{"formula": "GaY2N3", "sg": "P3m1, No. 156", "case": "V_{Y}^0 center (site 1 of 4), 36-atom cell, chemical potentials of the pure elements", "xc": "LDA", "remark": "doubtful: it includes the strain energy of another functional's geometry", "formation enthalpy [eV]": 10.46}
{"formula": "In5As2Sb3 (100) surface", "sg": "I-4m2, No. 119", "case": "t_film = 4.6 Å", "xc": "PBE", "electron affinity (EA) [eV]": 3.95}
{"formula": "MgScAlO4", "sg": "R3m, No. 160", "case": "Cd_{Al} center, 1 out of 4", "xc": "PBE", "net μ_spin per cell [Bohr magnetons]": 0.937, "largest atomic spin magnetic moment [Bohr magnetons]": 0.214}
{"formula": "Al2O3", "case": "(0001)-oriented slab, ~11 Å thick, outermost Al replaced by In", "xc": "HSE06@PBE", "calculated bandgap [eV]": 3.69}
{"formula": "galena (PbS)", "case": "(110) facet, t_film = 6.4 Å", "xc": "rSCAN", "remark": "doubtful: it includes the strain energy of another functional's geometry", "surface formation energy [J/m²]": 0.68}
{"formula": "TiIrSi2", "sg": "P21/m", "xc": "PET-OMat-S (machine-learned potential)", "compression modulus [GPa]": 165}
{"formula": "CuPt-ordered InAlP2", "sg": "R3m, No. 160", "case": "Mg_{In} center, 1 out of 7", "observed": "Al0.5In0.5P (alloy, F-43m): smallest direct gap = 2.69 eV (film, 5 K)", "xc": "PBE", "calculated widest band gap in the vicinity of the Fermi level [eV]": 1.379, "calculated electronic gap between occupied and empty levels [eV]": 0.000}
{"formula": "rutile HfO2 (001) surface", "sg": "P42/mnm, No. 136", "case": "t_film = 9.6 Å", "xc": "PBE", "remark": "doubtful: it includes the strain energy of another functional's geometry", "surface formation energy [J/m²]": 1.70}
{"formula": "KSbSe2", "sg": "P2/c", "case": "(001) surface, 18.8 Å film", "xc": "PBE", "surface formation energy [J/m²]": 0.12}
{"formula": "Hf2O2STe", "sg": "P21, No. 4", "xc": "MACE-MPA-0 (machine-learned potential)", "Debye temperature from elastic constants [K]": 262.7}
{"formula": "MgCd4Se5", "sg": "Cm, No. 8", "case": "V_{Se}^0 center (site 3 of 5), 30-atom cell, chemical potentials of the pure elements", "xc": "PET-OMat-S+D3(BJ) (machine-learned potential)", "formation enthalpy [eV]": 2.64}
{"formula": "CaS", "sg": "R-3m", "case": "neutral Ca vacancy, under +1.2% of biaxial strain in the (111) plane, 32-atom cell, Ca-rich", "xc": "PBE", "formation enthalpy [eV]": 7.24}
{"formula": "AgAl (001) surface", "sg": "I41/amd, No. 141", "case": "t_film = 6.3 Å", "xc": "PET-OMat-S (machine-learned potential)", "surface formation energy [J/m²]": 0.93}
{"formula": "ReSTe", "sg": "F-43m", "case": "(001) surface, 15.2 Å film", "xc": "r2SCAN", "remark": "doubtful: it includes the strain energy of another functional's geometry", "surface formation energy [J/m²]": 0.59}
{"formula": "CsKS", "sg": "F-43m", "case": "(110) surface, 5.5 Å film", "xc": "PBEsol", "electron affinity (EA) [eV]": 1.25}
{"formula": "Ga2AlN2Sb", "sg": "Cm, No. 8", "xc": "r2SCAN", "remark": "doubtful: it includes the strain energy of another functional's geometry", "E_form [eV/atom]": -0.32}
{"formula": "Ca2SeTe", "sg": "R-3m", "case": "Cl substituting for Se, 1 in 7", "xc": "PBE", "length of lattice vector a [Å]": 4.361, "lattice parameter c [Å]": 21.38, "⟨d⟩ from the doped site to its 6 NNs [Å]": 3.129, "ΔV_atom/V_atom [%]": -0.644}
{"formula": "2H-WSSe", "sg": "P63mc, No. 186", "case": "isolated sheet, 1 layer thick", "xc": "HSE06@PBE", "remark": "doubtful", "IP [eV]": 5.23}
{"formula": "Cu2PdSn (010) surface", "sg": "P21/m, No. 11", "case": "t_film = 8.8 Å", "xc": "r2SCAN", "surface formation energy [J/m²]": 1.02}
{"formula": "cubic SrF2", "sg": "Fm-3m", "xc": "HSE06@PBE", "calculated bandgap [eV]": 9.13}
{"formula": "HfNbW4Zr2Si8", "sg": "Pm, No. 6", "xc": "PET-OMat-S (machine-learned potential)", "VRH shear modulus G [GPa]": 89.17, "Young's modulus E in the Hill approximation [GPa]": 230.0, "highest Gamma-point phonon wavenumber of the calculated cell [cm^-1]": 442.6, "excess enthalpy over a mechanical mixture of Pm HfW2ZrSi4 and Pm NbW2ZrSi4 [meV/atom]": -1.077, "Poisson's ratio (Hill)": 0.290, "longitudinal wave speed c_L in a polycrystal [km s⁻¹]": 5.656}
{"formula": "TiNbGe4", "sg": "F222", "case": "(110) surface, 6.5 Å film", "xc": "PBEsol", "mean NN distance [Å]": 2.528, "slab thickness between the outermost nuclei [Å]": 6.156, "minimum interatomic distance [Å]": 2.481}
{"formula": "Sn2SSe", "sg": "Pmc21, No. 26", "case": "isolated sheet, N = 2 layers", "xc": "HSE06@PBE", "calculated bandgap [eV]": 1.24}
{"formula": "MgCdZn4O6", "sg": "P3m1, No. 156", "xc": "PBEsol", "length of lattice vector a [Å]": 3.266, "lattice parameter c [Å]": 16.23}